Calculated properties

VCoSi in F-43m / PBEsol / volume: 12.9 Å³ per atom; vs experimental value: VCoSi (Pnma): volume 12.23 Å³/atom (293 K, diffraction)
TiHfSr2O6 in Amm2, No. 38, -2% uniaxial strain along [010] / PBE / volume: 13.3 Å³ per atom
Fe2Si5 in P4/mmm / MACE-MPA-0 (machine-learned potential) / volume: 13.3 Å³ per atom
Al2PbS4 in Cccm, No. 66, +2% biaxial strain in the (001) plane / PET-OMat-S (machine-learned potential) / volume: 24.4 Å³ per atom
AgSbCl4 in C2/m, No. 12, +3% biaxial strain in the (100) plane / PBE+D3(BJ) / volume: 27.6 Å³ per atom
Cu3Se2 in P-42_1m, No. 113 / PET-MAD-S 1.6 (machine-learned potential) / volume: 17.3 Å³ per atom; vs experimental value: volume 17.56 Å³/atom (diffraction)
In4AlSb5 in I-4 / PBE / volume: 35.1 Å³ per atom
K2BaGeO4 in I-4 / PBEsol / volume: 19.9 Å³ per atom
Ge3SSeTe in P3m1, No. 156, -0.75% biaxial strain in the (11-20) plane / PET-OMat-S (machine-learned potential) / volume: 24.2 Å³ per atom
Pb3ZrSn2O9 in Pmm2 / PBEsol / volume: 14.0 Å³ per atom
Sn4Cu in Ccce, No. 68, +1% biaxial strain in the (001) plane / PBE / volume: 24.8 Å³ per atom
ordered Ga0.5Al0.5N in P3m1, No. 156 / PET-OMAD-S (machine-learned potential) / volume: 10.9 Å³ per atom
coloradoite (HgTe) / Stillinger-Weber (force field) / volume: 33.7 Å³ per atom; vs experimental value: volume 33.50 Å³/atom (diffraction)
Sc5C3N in P6_3mc, No. 186, at 3 GPa / MACE-MPA-0 (machine-learned potential) / volume: 14.8 Å³ per atom
ordered InSe0.5S0.5 in P6_3mc, No. 186 / PBE+D3(BJ) / volume: 27.9 Å³ per atom
Ga4PtRhLi2 in R-3m, No. 166, +2% biaxial strain in the (0001) plane / CHGNet 0.3.0 (machine-learned potential) / volume: 14.6 Å³ per atom